Calculated properties

Cd3ZnSeTe3 in R3m by optB88-vdW (remark: doubtful: the gap is so narrow that the bands may be inverted) => directional harmonic mean hole mass ⟨1/mh*⟩⁻¹ 0.111 m_0
sulfur(IV) oxide in P212121, +3% shear strain between [001] and [010] by PET-MAD-S 1.6+D3(BJ) (machine-learned potential) (remark: without LO-TO splitting) => ω_max(Γ) 1322 cm⁻¹; vs experiment: unstrained SO2 (Aea2): highest zone-centre phonon = 1322 cm⁻¹ (infrared absorption)
LaIBr2 in Cmc21, +1% uniaxial strain along [100] by r2SCAN+D3(BJ) (remark: without LO-TO splitting) => ω_max(Γ) 164 cm⁻¹
Cu2TiAs2 in P-3m1, on the lattice of Cu2HfAs2 by HSE12s => electronic density of states near the Fermi level (within about 0.2 eV) 0.179 states/eV per atom